1. SnAu2BaS4 [I222, #23]: HSEsol theoretical band gap 1.5 eV
2. ZnS2O7 [C2/c, #15]: r2SCAN formation energy -1.4 eV per atom
3. beta-MgCl2 [P-3m1, #164]: r2SCAN+rVV10 volume 22 Å³ per atom [expt.: volume = 22.68 Å³/atom (diffraction)]
4. BiBaO2Br [P4/mmm, #123]: r2SCAN+rVV10 density 6.90 g/cm³, energy above competing phases 134 meV/atom, cohesive energy 4.45 eV/atom
5. CaFrI3 [P6_3/mmc, #194]: HSE06 theoretical least direct gap 4.56 eV
6. SnCl2 [P31m, #157]: r2SCAN+rVV10 density 4.04 g/cm³, energy above competing phases 31 meV/atom, cohesive energy 3.19 eV/atom [expt.: SnCl2 (Pnma): density = 3.9 g/cm³ (298 K), cohesive energy = 3.008 eV per atom (enthalpy of atomisation at 298.15 K)]
7. CoMg2O3 [Immm, #71]: r2SCAN+U volume 9 Å³ per atom
8. Al2ZnS4 [I-4, #82]: r2SCAN volume 21 Å³ per atom [expt.: Al2ZnS4 (Fd-3m): volume = 17.88 Å³/atom (diffraction)]
9. Bi2Ba [Cmcm, #63]: r2SCAN+rVV10 formation energy -0.8 eV per atom
10. NbCu3S4 [I222, #23]: r2SCAN+rVV10 net magnetic moment 0.0 μB per atom
11. UAsN [P4/nmm, #129]: r2SCAN largest atomic moment 0.57 μB, magnetisation 0.00 T, size of the spin polarisation at Fermi level 0.0 %, lead of parallel spins over the best other order -17 meV per magnetic atom
12. Ca2Be2ZrN4 [R-3m]: HSE06 theoretical least direct gap 2.58 eV
13. Pt2Co5V [Amm2, #38]: r2SCAN volume 12 Å³ per atom
14. CeCrOsO6 [P-31c]: r2SCAN+U theoretical least direct gap 0.90 eV
15. ZnPtPa [P6_3/mmc, #194]: r2SCAN (remark: the magnetic order is undecided) net magnetic moment 0.3 μB per atom
16. Cr3TeBr6F [P3m1, #156]: r2SCAN+rVV10 formation energy -1.2 eV per atom